First-principles data

According to MS2, Sn$_{2}$Co$_{2}$Ag$_{7}$Sb [P-3m1, trigonal] (at 12 GPa) has a D(E) averaged from about 0.4 eV below to about 0.4 eV above E$_{F}$ of 0.314 states/eV per atom, a spin polarization around the Fermi energy of -30.90 % and a highest spin moment of any atom of 1.696 μB.
At the PBEsol level, PtPd$_{4}$Se [C2/m, monoclinic] shows a cell volume per atom of 15.0 A^3/atom.
At the LDA level, Bi$_{2}$Te$_{3}$ (bismuth(III) telluride) [P2$_{1}$/m, monoclinic] shows a hole eff. mass (directional harmonic avg.) of 0.464 m0. As measured, Bi2Te3 (R-3m) has a hole mass of 0.21 m_e (300 K).
At the WC level, PdAu2In [P3m1] (-1.5% uniaxial strain along [11-20]) shows a D(E) averaged from about 0.2 eV below to about 0.2 eV above E$_{F}$ of 0.356 states/eV per atom, an average electron speed at the Fermi level of 7.506 10⁵ m/s, an E$_{strain}$ of -0.086 meV atom⁻¹ and a uniaxial stress (tension positive) of -0.013 GPa.
According to WC, Mn2Fe5Pt [P4mm] (remark: doubtful: it includes the strain energy of another functional's geometry) has an E$_{f}$ of 0.01 eV/atom.
According to MACE-MPA-0 (machine-learned potential), Sn$_{4}$NiAuPd$_{4}$ [Pm, monoclinic] has a compression modulus of 99 GPa.
At the PET-OMat-S (machine-learned potential) level, CuCo$_{7}$Ta$_{3}$W [P3m1, trigonal] shows a compression modulus of 219 GPa.
At the r2SCAN+D3(BJ) level, BAsH$_{5}$Br [Cmc2$_{1}$, orthorhombic] shows a median energy of optical excitations of 8.837 eV.
At the PET-OMAD-S (machine-learned potential) level, Nb$_{3}$TiC$_{2}$Sn$_{2}$ [P3m1, trigonal] shows a cell volume per atom of 15.3 A^3/atom.
According to EAM (force field), Ni$_{3}$Pd$_{2}$Co$_{2}$ [C2/m, monoclinic] has a cell volume per atom of 12.3 A^3/atom.
According to vdW-DF, delafossite LaCuO2 [R-3m] (+3% biaxial strain in the (11-20) plane, other dimensions held) has an electron effective mass of 0.76 m0.
At the LDA level, Al$_{2}$MgSe$_{4}$ [Ima2, orthorhombic] (C2 order) shows an electron effective mass of 0.18 m0.
At the PBEsol level, CrFe3 [R-3m] shows an E$_{f}$ of 0.06 eV/atom.
At the HSE06 level, Zr2TiGa3 [P4/mmm] shows a D(E) averaged from about 0.2 eV below to about 0.2 eV above E$_{F}$ of 0.665 states/eV per atom.
At the PBEsol+DMFT level, Nb$_{2}$TiSi$_{3}$Ge$_{3}$ [C2, monoclinic] shows a long-time d-shell moment in the paramagnet (maximum over sites) of 0.082 μB, a maximum equal-time d-shell moment of 1.719 μB and a ratio of the quasiparticle effective mass to the band mass of 1.081.
According to PET-OMAD-S (machine-learned potential), Al$_{5}$Rh$_{2}$Ta [Cm, monoclinic] has an E$_{f}$ of -0.48 eV/atom.
According to r2SCAN, RuLaBa$_{2}$O$_{6}$ [P-1, triclinic] has a cell volume per atom of 15.7 A^3/atom. Experimentally, it has a volume of 15.59 Å³/atom (diffraction).
According to HSE06, ordered Sr$_{0.5}$Ca$_{1.5}$IrAgN [Pmma, orthorhombic] (remark: doubtful: it includes the strain energy of another functional's geometry) has an E$_{f}$ of -0.52 eV/atom.
According to LDA (VWN), InCu$_{2}$Zr$_{5}$ [I4/mmm, tetragonal] has a D(E) averaged from about 0.2 eV below to about 0.2 eV above E$_{F}$ of 0.863 states/eV per atom.
According to HSE06, Al (aluminum) [R-3m, rhombohedral] has a calculated band gap of 0.00 eV. When Al (Fm-3m) is measured, the band gap is 0 eV (a metal, no gap).
At the PBEsol level, Hf3NiO [Cmcm] shows a lowest optical-branch frequency at the BZ center (negative for an imaginary mode) of 67.40 cm-1.
According to HSE06, VSe (vanadium monoselenide) [P6$_{3}$/mmc, hexagonal] (+2.4% uniaxial strain along [1-100], other dimensions held) (remark: not the ground state) has a magnetic moment per atom of 1.50 μ_B/atom.
At the rMS-RPBEl level, beta-Cr2N [P-31m] (-1.6% uniaxial strain along [0001]) shows a D(E) averaged from about 0.2 eV below to about 0.2 eV above E$_{F}$ of 0.986 states/eV per atom, an E$_{strain}$ of 1.248 meV atom⁻¹ and a uniaxial stress (tension positive) of -3.378 GPa.
At the PBEsol level, Ti$_{2}$BN [Cmcm, orthorhombic] (+3% uniaxial strain along [010]) shows a D(E) averaged from about 0.2 eV below to about 0.2 eV above E$_{F}$ of 0.377 states/eV per atom, an E$_{strain}$ of 8.395 meV atom⁻¹ and a uniaxial stress (tension positive) of 8.781 GPa.